[DFT (PBEsol)] 33R-SiC (R3m): computed Eg (direct) = 3.007 eV; vs experiment: SiC (cubic, F-43m): smallest direct gap = 6.0 eV (300 K)
[MACE-MPA-0+D3(BJ) (machine-learned potential)] Hf2CaBaO6 (I-42m, tetragonal): average volume per atom = 13.8 Å³/atom
[MACE-MPA-0 (machine-learned potential)] β-Si3N4 (P63/m) (remark: without LO-TO splitting): top zone-centre optical mode = 976 cm-1; vs experiment: highest zone-centre phonon = 1047 cm⁻¹ (Raman)
[DFT (PBE)] spinel cadmium indate, +1.5% isotropic strain within the (110) plane (remark: doubtful): directionally averaged hole effective mass (harmonic mean) = 2.752 m_e